Computed values

Within hybrid DFT (HSE06), BaV2F7 [P21/c] is found to have a theoretical band gap of 1.00 eV.
La3RhPd2Sn3 [P-62m] was studied in DFT (r2SCAN), where its theoretical band gap equals 0.00 eV.
Within DFT (r2SCAN), CaLa7Y4 [P-1] is found to have a theoretical band gap of 0.00 eV.
Within hybrid DFT (HSE06), RbSbCl6 (rubidium hexachloroantimonate(V)) [C2/c] is found to have a theoretical band gap of 3.41 eV.
Within hybrid DFT (HSE06), lithiotantite (LiTa3O8) is found to have a theoretical band gap of 5.25 eV.
Within hybrid DFT (HSE06), Rb3PrBi2Se6 [C2/m] (remark: 4f levels left out) is found to have a theoretical band gap of 2.58 eV.
RbMnSnBr5 [C2/c] was studied in hybrid DFT (HSE06), where its theoretical band gap equals 3.22 eV.
YCu3Rh4O12 [Im-3] was studied in hybrid DFT (HSE06), where its theoretical band gap equals 1.22 eV.
Within DFT (r2SCAN), CuSc6S4 [Cmcm] is found to have a theoretical band gap of 0.00 eV.
Within hybrid DFT (HSE06), BaCoO3 [Cmcm] is found to have a theoretical band gap of 2.40 eV.
Within hybrid DFT (HSE06), CsLi2PuBr6 [R3] is found to have a theoretical band gap of 3.35 eV.
CsNaOsCl6 [C2] was studied in r2SCAN+rVV10, where its theoretical band gap equals 0.51 eV.
tetragonal strontium magnesium tungstate was studied in GW (G0W0 from r2SCAN), where its theoretical band gap equals 5.07 eV. Experimentally, it has an optical gap of 3.6 eV (at room temperature, from the onset of optical absorption).
MgPd4Pt4 [I4/mmm] was studied in DFT (r2SCAN), where its theoretical band gap equals 0.00 eV.
Within hybrid DFT (HSE06), Cs4YF7 [C2/m] is found to have a theoretical band gap of 6.92 eV.
Within DFT (r2SCAN), Heusler Ru2MnSn is found to have a theoretical band gap of 0.00 eV.